Simulation summary

strontium mononitride (C2/m) / DFT (r2SCAN) / cell volume per atom: 21.4 Å3/atom
BiRbTe<sub>2</sub> (R-3m) / vdW-DF2 / E<sub>form</sub>: -0.71 eV per atom
CaBaGe<sub>4</sub>O<sub>10</sub> (P1) / vdW-DF3-opt2 (remark: doubtful: it includes the strain energy of another functional's geometry) / energy of mixing ΔE<sub>mix</sub> (reference states: CaGe<sub>2</sub>O<sub>5</sub> and BaGe<sub>2</sub>O<sub>5</sub>, both in space group P-1): 12.54 meV atom⁻¹
vacancy-ordered double perovskite Rb2SnCl6 (Fm-3m), -2% uniaxial strain along [001] / DFT (PBEsol) / cell volume per atom: 28.5 Å3/atom [measured: unstrained Rb2SnCl6 (Fm-3m): volume 28.94 Å³/atom (diffraction)]